First-principles data

Q: What does DFT-HSE06 give for CsYSn4S10 (P-1)?
A: The calculated band gap is 2.50 eV.

Q: What does DFT-HSE06 give for FeAsTe (P21212)?
A: The calculated band gap is 1.39 eV.

Task: estimate the DFT-r2SCAN result for Mn₅AgGe₄ (Amm2).
Answer: calculated band gap 0.00 eV

Q: What does r²SCAN+U give for Fe₈V₇O₂₄ (R3)?
A: The calculated band gap is 0.74 eV.

Task: estimate the DFT-r2SCAN result for Mn₃Al₂Si₄ (Cmcm).
Answer: calculated band gap 0.00 eV

Task: estimate the DFT-HSE06 result for SiAsS (P1̄).
Answer: calculated band gap 1.94 eV

Task: estimate the DFT-r2SCAN result for La2PdSiO6 (C2/c).
Answer: calculated band gap 2.66 eV

Task: estimate the DFT-HSE06 result for GdRuO₃ (Pnma).
Answer: calculated band gap 1.72 eV

Task: estimate the DFT-PBEsol result for ZrNb₃Fe₈ (P4̄m2).
Answer: calculated band gap 0.00 eV

Task: estimate the DFT-HSE06 result for ordered Sn₀.₅Ge₀.₅S (P2₁).
Answer: calculated band gap 2.13 eV

When DyFeO3 (Pnma) is measured, the band gap is 2.1 eV (nanostructure).
Task: estimate the DFT-HSE06 result for h-DyFeO₃ (remark: 4f levels left out).
Answer: calculated band gap 3.05 eV

Task: estimate the r²SCAN+rVV10 result for BiSb2S5 (C2).
Answer: calculated band gap 1.36 eV

Q: What does r²SCAN+rVV10 give for MnZrSe₃ (P2₁/m)?
A: The calculated band gap is 0.42 eV.

Q: What does DFT-r2SCAN give for KTa₂₀Te₁₀ (I4/m)?
A: The calculated band gap is 0.00 eV.

Task: estimate the r²SCAN+rVV10 result for Bi₂I (Cmcm).
Answer: calculated band gap 0.00 eV

Task: estimate the optB86b-vdW result for Ba₂Ru (P3̄m1).
Answer: calculated band gap 0.00 eV